[GGA-PBE] Co2Pt3Si10 (I4/mmm): calculated energy band gap = 0.00 eV
[PET-OMat-S (machine-learned potential)] LiF (Fm-3m), at 5 GPa: cell volume per atom = 7.8 Å³ per atom; vs measured: LiF (Fm-3m) at ambient pressure: volume = 8.17 Å³/atom (diffraction)
[GGA-PBEsol] Al3As2Sb (P3m1): calculated energy band gap = 0.65 eV
[GGA-PBE] ScBN2 (P3m1), on the lattice of AlBN2: ⟨dNN⟩ = 1.609 Å, Sc-site bond length averaged over the 4 nearest neighbours = 1.905 Å
[GGA-PBEsol] CaMnAsBi (I4/mmm), +4.5% (001) biaxial strain: max. atomic spin moment ms = 3.551 μ_B
[vdW-DF-cx] ordered MgSn0.5Si0.5N2 (I-4), -3% (001) biaxial strain: hole effective mass mh* harmonically averaged over directions = 1.311 mₑ
[GGA-PBEsol] MnFeCoPt (Pmm2): formation enthalpy = -0.09 eV/atom
[GGA-PBEsol] PrAu2Cd (Fm-3m) (remark: not the ground state): electronic DOS in a window of about ±0.2 eV centered on the Fermi energy = 2.668 states/eV per atom, mean magnitude of the group velocity on the Fermi surface = 1.416 10⁵ m/s, spin polarization ratio near the Fermi energy = 75.27 %, max. atomic spin moment ms = 1.966 μ_B
[r²SCAN] ordered CdSe0.25Te0.75 (Pmm2), -3% (100) biaxial strain: cell volume per atom = 32.5 Å³ per atom
[GGA-PBE] Ba3Mg2Ta3Sb10 (Amm2), with the lattice vectors of Ba3Mg2Zr3Sb10: ⟨dNN⟩ = 2.997 Å, Ta-site bond distance averaged over the first neighbor shell = 3.224 Å
[GGA-PBE] NaTaS3 (R3c): cell volume per atom = 21.6 Å³ per atom
[rVV10] MnCl2 (C2/m): calculated energy band gap = 1.76 eV
[LDA] CuBiAsCl (R3m) (remark: doubtful: it includes the strain energy of another functional's geometry): formation enthalpy = -0.22 eV/atom
[LDA] LiNbO3 (C2/m), +0.8% strain applied along the [010] axis: ΔE vs. the undeformed cell = 0.364 meV atom⁻¹, axial stress under uniaxial loading (tensile positive) = 1.317 GPa
[rev-vdW-DF2] BaSnO2 (Pma2), with the lattice vectors of PbSnO2: ⟨dNN⟩ = 2.184 Å, Ba-site bond length averaged over the 4 nearest neighbours = 2.677 Å
[r²SCAN] scheelite HfGeO4, pressure: 20 GPa: ΔV/V = -6.865 %
[LDA] MgCdZnO3 (Cm), +2% strain applied along the [001] axis: ΔE vs. the undeformed cell = 0.711 meV atom⁻¹, axial stress under uniaxial loading (tensile positive) = 0.942 GPa
[r²SCAN] MoTe2, two-dimensional crystal: calculated energy band gap = 1.12 eV
[Stillinger-Weber (force field)] Hg2SeTe (P3m1): cell volume per atom = 30.8 Å³ per atom
[GGA-PBE] ordered Zr0.5Ti0.5Se2 (P2_1/m): cell volume per atom = 22.4 Å³ per atom; vs measured: Zr0.5Ti0.5Se2 (P2/m): volume = 23.13 Å³/atom (diffraction)
[MACE-MPA-0 (machine-learned potential)] Ge2PbC3 (P3m1), -1.5% strain applied along the [0001] axis (remark: doubtful: it relaxed to a cell whose proportions differ from the given one's by over 8%): cell volume per atom = 14.7 Å³ per atom
[GGA-PBEsol] PbSnNb2O6 (P4/mmm): formation enthalpy = -2.06 eV/atom
[GGA-PBE] YNi2Si2 (I4/mmm), pressure: 4 GPa: electronic DOS in a window of about ±0.2 eV centered on the Fermi energy = 0.597 states/eV per atom
[GGA-PBE] Cu2CdSnO4 (C2/m): cell volume per atom = 14.4 Å³ per atom
[GGA-PBEsol] ZrCd2 (I4/mmm): formation enthalpy = -0.16 eV/atom
[MACE-MPA-0 (machine-learned potential)] AuZnGa (F-43m): G_VRH = 7.35 GPa, VRH-averaged elastic modulus E = 21.31 GPa, C11 = 73.74 GPa, C12 = 69.31 GPa, C44 = 15.43 GPa, ν (Hill average) = 0.450
[PBE+U] Mg2CrPO6 (Cmcm): max. atomic spin moment ms = 2.910 μ_B
[MACE-MPA-0 (machine-learned potential)] In6AlAs7 (Cm), -1.6% strain applied along the [100] axis: ΔE vs. the undeformed cell = 0.814 meV atom⁻¹, axial stress under uniaxial loading (tensile positive) = -0.550 GPa
[GGA-PBEsol] ordered In0.5Ga0.5P0.5Sb0.5 (R3m), +2.25% strain applied along the [0001] axis: electronic DOS in a window of about ±0.2 eV centered on the Fermi energy = 0.177 states/eV per atom, mean magnitude of the group velocity on the Fermi surface = 4.030 10⁵ m/s, ΔE vs. the undeformed cell = 3.675 meV atom⁻¹, axial stress under uniaxial loading (tensile positive) = 1.955 GPa
[r²SCAN] Na2ZnBr4 (Pnma), -2.25% biaxial strain in the (001) plane: lattice parameter a = 14.15 Å, b lattice parameter = 8.263 Å, c = 6.847 Å, density = 3.574 g/cm³, ⟨dNN⟩ = 2.552 Å, shortest bond length from Na to its first coordination sphere = 2.893 Å; vs measured: Na2ZnBr4 (Pnma): a = 14.463, b = 8.53, c = 6.766 Å (diffraction, on the paper's own axes)
[revPBE+D3] ordered AlP0.25Sb0.75 (Pmm2), +1% (001) biaxial strain: calculated smallest direct gap = 0.723 eV
[PBE+D3(BJ)] AlBP2 (P-3m1), pressure: 8 GPa: lattice parameter a = 3.174 Å, c = 12.14 Å, density = 3.127 g/cm³, ⟨dNN⟩ = 2.061 Å, shortest bond length from B to its first coordination sphere = 1.894 Å, largest B–ligand distance in the first coordination shell = 1.894 Å